Ca2 Cd1 Se3 [Cc] was studied in G0W0 with spin-orbit coupling, where its calculated energy gap equals 3.8 eV.

Within HSE06, Ga1 O6 Y3 [Cmc2₁] is found to have a calculated energy gap of 5.5 eV. Experiment gives it a band gap of 5.49 eV (powder, UV-visible absorption).

O6 Sn1 Sr1 Te1 [P312] was studied in an optimally tuned hybrid with spin-orbit coupling, where its calculated energy gap equals 5.8 eV.

Within HSE06, Ga1 O3 Si1 [P-31m] is found to have a calculated energy gap of 5.2 eV.

SrLa4Si3O13 [P63] was studied in r2SCAN, where its calculated energy gap equals 5.2 eV.

Within r²SCAN+rVV10, gamma-Sn₃N₄ is found to have a calculated energy gap of 1.0 eV. In the lab, it shows a band gap of 1.6 eV (powder, soft X-ray absorption and emission spectroscopy).

Sr3Ga3NbSi2O14 [P321] was studied in DD-r²SCANH with spin-orbit coupling, where its calculated energy gap equals 7.0 eV.

Within HSE06, CaAlTaO5 [C2/c] is found to have a calculated energy gap of 5.6 eV.